DFT results

| Formula | Symmetry | Case | experiment | Theory | Remark | Result |
|---|---|---|---|---|---|---|
| NbMoN2 | P3m1, trigonal | (11-20) face, 7.3 Å film | - | PET-MAD-S 1.6 (machine-learned potential) | - | surface energy per unit area 2.72 J/m² |
| Hf2TaC3 | C2/m | - | - | PET-OMAD-S (machine-learned potential) | - | K0 257 GPa |
| ordered Ga0.5Al0.5P0.875As0.125 | P3m1, trigonal | neutral missing P atom (v_P) (site 3 of 7), 48-atom cell | - | DFT (LDA) | - | theoretical HOMO-LUMO gap 0.000 eV |
| Li2CoTiO4 | C2/m | (010) surface, 5.9 Å film | - | DFT-PBE | doubtful | theoretical Eg 0.24 eV |
| B1 KH | - | - | - | revPBE | - | theoretical Eg (direct) 3.659 eV |
| Al4PAs3 | Cm | (010) surface, 10.0 Å film | - | DFT (LDA) | - | theoretical Eg (direct) 1.119 eV |
| ordered Ga0.5Al0.5N | P3m1, trigonal | (11-20) face, 9.4 Å film | - | DFT-PBEsol | doubtful: it includes the strain energy of another functional's geometry | surface energy per unit area 2.16 J/m² |
| In3Ga2As5 | Cm | neutral In-on-As antisite (site 5 of 5), 30-atom cell | - | DFT (r2SCAN) | - | theoretical HOMO-LUMO gap 0.000 eV |
| ordered YCI0.5Br0.5 | - | substitutional Se impurity at the Br site (Se_Br) in a sheet, 1 in 4 | - | DFT-PBE | - | density of states N(E) averaged over approximately EF ± 0.4 eV 0.252 states/eV per atom |
| orthorhombic NiGe | Pnma, orthorhombic | (010) face, 5.2 Å film | - | revPBE | - | density of states N(E) averaged over approximately EF ± 0.4 eV 0.574 states/eV per atom |
| chalcopyrite CuInSe2 | I-42d | - | volume = 24.24 Å³/atom (diffraction) | DFT-PBEsol | - | V/N 24.0 Å³/atom |
| eta2-AlCu | - | (100) face, 13.7 Å film | - | PET-OMAD-S (machine-learned potential) | - | surface energy per unit area 1.44 J/m² |
| Ge3Si7 | Cm | neutral Ge-on-Si antisite (site 4 of 7), 30-atom cell | Si0.70Ge0.30 (alloy, amorphous): optical gap = 1.5 eV (film, hydrogenated amorphous alloy) | MS2 | - | theoretical largest energy gap near the Fermi level 1.031 eV; theoretical HOMO-LUMO gap 1.031 eV |
| InGa2Al3N6 | Cm, monoclinic | neutral missing Al atom (v_Al) (site 2 of 3), 36-atom cell | - | DFT (LDA) | - | theoretical largest energy gap near the Fermi level 1.530 eV; theoretical HOMO-LUMO gap 0.035 eV |
| ordered Hf0.5Zr0.5N | P-6m2, hexagonal | - | - | DFT-PBEsol | without LO-TO splitting | highest-frequency Γ mode without LO–TO splitting 656 cm-1 |
| Al5InP6 | Cm, monoclinic | (010) face, 5.9 Å film | - | DFT-PBE | - | CBM depth below vacuum 5.12 eV |